DFT results

Formula, Symmetry, Case, measured, Functional, Remark, Result
HfZrCN, "R3m, no. 160", "-3.6% equibiaxial strain in (101̄0), other strain components zero", -, PBEsol, -, "density of electronic states g(E) within roughly 0.2 eV on either side of the Fermi level 0.231 states/eV per atom; ⟨vF⟩ 8.787 10⁵ m/s; elastic strain energy 69.21 meV per atom; average in-plane normal stress (+ tensile, − compressive) -27.66 GPa"
Ba₃HfTi₂O₉, "P4mm, no. 99", -, -, PBE, -, formation energy -3.2 eV per atom
RuVO₄, "Cmmm, no. 65", -, -, PBE, -, formation energy -1.8 eV per atom
Ba2TiSnO6, P4mm, -, -, MACE-MPA-0 (machine-learned potential), -, mean atomic volume 14 Å^3/atom
KScHf2O6, C2/m, -, -, PBE, -, CBM effective mass 0.55 m_e
Sr₆SiGeO₂, "Imm2, no. 44", -, -, BLYP+D3(BJ), -, formation energy -1.8 eV per atom
Lu₂O₂S, "P3̄m1, no. 164", -, "optical gap = 4.48 eV (at an unstated temperature, by diffuse reflectance, on a powder)", rSCAN, -, calculated direct band gap 3.515 eV
AlIn₃O₆, "R3, no. 146", "-3% equibiaxial strain in (101̄0), other strain components zero", -, LDA, -, calculated energy gap 1.7 eV
CaSrTi₂O₆, "P4mm, no. 99", +1.5% (001) biaxial strain, -, PBE, doubtful, harmonic mean of the directional hole effective masses 1.422 m_e
InScN2, I-42d, -, -, PBE, -, CBM effective mass 0.46 m_e
tetragonal BaO2, I4/mmm, +3% uniaxial strain along [110], -, PBEsol, -, elastic strain energy 5.376 meV per atom; longitudinal stress in uniaxial tension (+) or compression (−) 3.479 GPa
cubic perovskite SrTiO₃, -, -, "formation enthalpy = -1671 kJ/mol (298 K, Kubaschewski's thermochemical tables)", PBEsol, -, formation energy -3.2 eV per atom